Computed values

Th3P2Te [P63/mmc] was studied in r2SCAN meta-GGA, where its cell volume per atom equals 27.4 Å³/atom.
Within r2SCAN meta-GGA, BiCu3Se4 [I-42m] is found to have a B_0 of 64 GPa.
Within r²SCAN+rVV10, Mg2Al2S5 [P-3m1] is found to have a net magnetization of 0.00 Bohr magnetons per atom.
Within r²SCAN+rVV10, CdGa4Bi4S [R3m] is found to have a B_0 of 47 GPa.
A substitutional Al impurity at the Si site in Mg2Si2As3P [C2] was studied in r²SCAN, against HSE06's band edges, where its depth of the donor charge transition level from the CBM equals 1.83 eV.
Within DFT (PBEsol), Ti6ZnSb [P-6m2] is found to have a cell volume per atom of 16.4 Å³/atom.
Within r2SCAN meta-GGA, aluminum [Fm-3m] is found to have a net transport spin polarization along the majority-spin direction of 0.00 %, a minimum plasma energy ħω_p over all directions of 12.33 eV, an intraband plasma frequency maximised over crystal directions of 12.33 eV, a ρλ figure of merit of 5.4 10⁻¹⁶ Ω m², a resistivity–mean free path product along the most favorable axis of 5.4 10⁻¹⁶ Ω m² and a highest ρλ among the transport axes of 5.4 10⁻¹⁶ Ω m². When Al (Fm-3m) is measured, the product of resistivity and mean free path is 7.6 10⁻¹⁶ Ω m² (single crystal, by Fuchs' model, residual resistivity against thickness).
Within DD-r²SCANH with spin-orbit coupling, TiSnO4 [Cmmm] is found to have a computed energy gap of 3.95 eV.
Within r²SCAN+rVV10, Sc5As3 [Pnma] is found to have a computed energy gap of 0.00 eV.
Ca5P8 [C2/m] was studied in r2SCAN meta-GGA, where its formation energy equals -1.08 eV atom⁻¹.
Within r2SCAN meta-GGA, the (110) Mn2FeGe surface [F-43m] is found to have a work function Φ of 4.45 eV.
Within r²SCAN+rVV10, Ga2TeSe [R3m] is found to have a computed E_g (direct) of 0.84 eV. Measurements on GaTe0.5Se0.5 (alloy, monoclinic, C2/m) find a band gap of 1.8 eV (nanostructure, photoluminescence).
Within r2SCAN meta-GGA, the (11-21) PrNiIn surface [P-62m] (remark: on the PrNi side of (11−21), S next to Ni and Pr, H to Pr) is found to have an energy barrier for H2S dissociation from the molecularly adsorbed state (r²SCAN) of 0.09 eV and a r2SCAN TS energy for H2S dissociation relative to the gas-phase molecule and clean surface of -0.74 eV.
Within r2SCAN meta-GGA, the (100) surface of Ho6TlGa2 [Immm] is found to have a work function Φ of 3.06 eV.
SrZn11 [I4_1/amd] was studied in r2SCAN meta-GGA, where its formation energy equals -0.21 eV atom⁻¹.
BaAg2GeS4 [I-42m] was studied in r²SCAN+rVV10, where its net magnetization equals 0.00 Bohr magnetons per atom.
Within r²SCAN+rVV10, the (110) surface of In5Bi3 [I4/mcm] is found to have a surface energy σ of 0.53 J m⁻².
Within r2SCAN meta-GGA, Sc2GeS [R-3m] is found to have a modulus of elasticity in shear of 51 GPa and an E-modulus of 129 GPa.
the (001) TiNi6Ge surface [P4/mmm] (no spin) was studied in r2SCAN meta-GGA, where its surface energy σ equals 2.27 J m⁻².
CuGeAsTe [R3m] was studied in HSE06+D3, where its formation energy equals -0.01 eV atom⁻¹.
Ti8CN3 [C2/m] was studied in r2SCAN meta-GGA, where its formation energy equals -1.25 eV atom⁻¹.
Nd2NCl3 [Pbcn] was studied in r²SCAN+rVV10, where its formation energy equals -2.49 eV atom⁻¹.
Interstitial H in Ag3Hg2In3Te8 [P-4] was studied in a hydrogen-like model (on r²SCAN+rVV10's band mass) (remark: a hydrogen-like estimate), where its ionisation energy of the defect's deepest level with respect to the closer band edge equals 0.01 eV and its depth of the donor charge transition level from the CBM equals 0.01 eV.
Within r2SCAN meta-GGA, the (10-13) surface of TiAuAl [P63/mmc] is found to have a surface energy σ of 1.57 J m⁻².
Ag6InSb [Pmm2] was studied in DFT (PBEsol), where its formation energy equals -0.03 eV atom⁻¹.
Within r²SCAN+rVV10, Ca2MgSb2 [Pnma] is found to have a formation energy of -1.06 eV atom⁻¹.
Na2ZnSi2O6 [Fdd2] was studied in DD-r²SCANH with spin-orbit coupling, where its computed energy gap equals 8.37 eV.
Within r2SCAN meta-GGA, Mg4Ag5In [P4/mmm] is found to have a modulus of elasticity in shear of 27 GPa and an E-modulus of 73 GPa.
calcium hexafluoroplatinate [R-3] was studied in HSE06 hybrid DFT, where its computed E_g (direct) equals 4.97 eV.
KDyZnSe3 [Cmcm] was studied in r²SCAN+rVV10, where its cell volume per atom equals 26.7 Å³/atom.
boron subphosphide [R-3m] was studied in r2SCAN meta-GGA, where its net magnetization equals 0.00 Bohr magnetons per atom.
Mg3Al9O15N [Pm] was studied in r2SCAN meta-GGA, where its theoretical density equals 3.61 g/cm3, its energy above the lowest-energy combination of other phases equals 13 meV/atom and its E_coh equals 6.17 eV atom⁻¹.